Q: What does DFT-r2SCAN give for Rb₂CeO₃ [C2/m, no. 12]?
A: The bulk modulus K is 65 GPa.

Q: What does DFT-r2SCAN give for Ba3Ru2O7 [I4/mmm]?
A: The bulk modulus K is 135 GPa.

Task: estimate the DFT-r2SCAN result for Sr₂GeSe₂S₂ [Ama2, no. 40].
Answer: bulk modulus K 37 GPa

Task: estimate the r2SCAN+rVV10 result for AgCuGa2Te2Se2 [C2].
Answer: bulk modulus K 59 GPa

Task: estimate the r2SCAN+rVV10 result for ZnGaSnSb₃ [C222₁, no. 20].
Answer: bulk modulus K 52 GPa

Q: What does DFT-r2SCAN give for Zr₄CuAl [P6̄m2, no. 187]?
A: The bulk modulus K is 105 GPa.

Q: What does DFT-r2SCAN give for Nb₃B₂ [P4/mbm, no. 127]?
A: The bulk modulus K is 245 GPa.

Task: estimate the DFT-r2SCAN result for LiPt [P6̄m2, no. 187].
Answer: bulk modulus K 126 GPa

Task: estimate the DFT-r2SCAN result for Nd₂Ni₂Rh [Cmce, no. 64].
Answer: bulk modulus K 104 GPa

Q: What does DFT-r2SCAN give for CaSn2O3 [Pnma]?
A: The bulk modulus K is 26 GPa.

Q: What does r2SCAN+rVV10 give for Sc₂TiCo₅B₂ [P4/mbm, no. 127]?
A: The bulk modulus K is 182 GPa.

Q: What does r2SCAN+rVV10 give for Ni₂N [P4/mmm, no. 123]?
A: The bulk modulus K is 256 GPa.

Task: estimate the DFT-r2SCAN result for La₃S₄ [I4/mmm, no. 139].
Answer: bulk modulus K 66 GPa
In the lab, La3S4 (I-43d) shows a bulk modulus of 74 GPa.

Task: estimate the DFT-r2SCAN result for Hf2SiN [P63/mmc].
Answer: bulk modulus K 187 GPa

Q: What does r2SCAN+rVV10 give for ordered Sn₀.₂₅Ge₀.₇₅Te [R3m, no. 160]?
A: The bulk modulus K is 34 GPa.
As measured, Sn0.25Ge0.75Te (alloy, R3m) has a bulk modulus of 34 GPa (resonant ultrasound spectroscopy at room temperature).

Q: What does r2SCAN+rVV10 give for CaSO₄ [P6₂22, no. 180]?
A: The bulk modulus K is 69 GPa.
Experiment gives CaSO4 (orthorhombic, Cmcm) a bulk modulus of 52.2 GPa (single crystal, 298 K, Reuss value from single-crystal elastic constants).

Q: What does DFT-r2SCAN give for Sn₅Se₇ [P2₁/m, no. 11]?
A: The bulk modulus K is 14 GPa.

Q: What does r2SCAN+rVV10 give for LiH₂PO₄ [Pna2₁, no. 33]?
A: The bulk modulus K is 35 GPa.

Q: What does DFT-r2SCAN give for Sn₅Te₆ [R3̄m, no. 166]?
A: The bulk modulus K is 29 GPa.

Q: What does DFT-r2SCAN give for KC₂O₂N₅ [P2₁/c, no. 14]?
A: The bulk modulus K is 15 GPa.

Task: estimate the DFT-r2SCAN result for Sr2CuGa [R3m].
Answer: bulk modulus K 21 GPa

Q: What does DFT-r2SCAN give for LiY₂Ti₂O₅S₂ [Immm, no. 71]?
A: The bulk modulus K is 137 GPa.

Q: What does r2SCAN+rVV10 give for luzonite-type In₀.₂₅Ga₀.₇₅P?
A: The bulk modulus K is 84 GPa.

Task: estimate the DFT-r2SCAN result for Ce2Ir3Al9 [Cmcm].
Answer: bulk modulus K 127 GPa

Q: What does r2SCAN+rVV10 give for CdSnP₂ chalcopyrite?
A: The bulk modulus K is 68 GPa.

Task: estimate the r2SCAN+rVV10 result for RbHS₃ [P2₁, no. 4].
Answer: bulk modulus K 16 GPa

Task: estimate the DFT-r2SCAN result for La3ScO6 [Ia-3].
Answer: bulk modulus K 124 GPa

Q: What does DFT-r2SCAN give for Rh3Cu2Sb [P-62m]?
A: The bulk modulus K is 202 GPa.

Q: What does r2SCAN+rVV10 give for NaIn2Sn3 [P-3m1]?
A: The bulk modulus K is 45 GPa.

Q: What does DFT-r2SCAN give for HfZr2C [R-3m]?
A: The bulk modulus K is 127 GPa.

Task: estimate the DFT-r2SCAN result for Ba₃Ta₂O₈ [R3̄m, no. 166].
Answer: bulk modulus K 75 GPa

Task: estimate the r2SCAN+U result for NiPdTeO₆ [P4₂nm, no. 102].
Answer: bulk modulus K 201 GPa